## tetragonal cesium copper hydride (Cs2CuH4) (I4/mmm)
SevenNet-0 (machine-learned potential) results
remark: doubtful: it relaxed to a cell whose proportions differ from the given one's by over 8%
volume: 25 Å³/atom

## zircon-type scandium vanadate (I4_1/amd)
DFT (LDA) results
calculated smallest direct gap: 2.577 eV
observed: optical gap = 3.49 eV (77 K, lowest band of the luminescence excitation spectrum)

## rhombohedral LaGe2BiO6 (R-3m)
DFT (LDA) results
calculated smallest direct gap: 0.961 eV

## monoclinic IrSbP (P2_1/c), +1.6% equibiaxial strain in (001)
DFT-r2SCAN results
volume: 19 Å³/atom

## tetragonal Cd4MnPd5 intermetallic (P4/mmm), ferromagnetic (001) planes stacked antiferromagnetically
DFT-HSE06 results
volume: 17 Å³/atom

## tetragonal HfTiNbSn intermetallic (P4mm), -0.8% equibiaxial strain in (001)
r2SCAN+SOC results
volume: 19 Å³/atom

## α-PbO2-type SnO2 (Pbcn), -4.5% biaxial strain in the (100) plane, other dimensions held
DFT-PBEsol results
hole mass (harmonic mean over directions): 1.479 m_e
median energy of the optical transitions: 9.435 eV
energy relative to the unstrained cell: 65.10 meV/atom
mean in-plane stress, positive in tension: -20.21 GPa

## C2N2S3 (Pnma), at 6 GPa
rVV10 results
volume: 15 Å³/atom
observed: C2N2S3 (Pnma) at ambient pressure: volume = 20.20 Å³/atom (diffraction)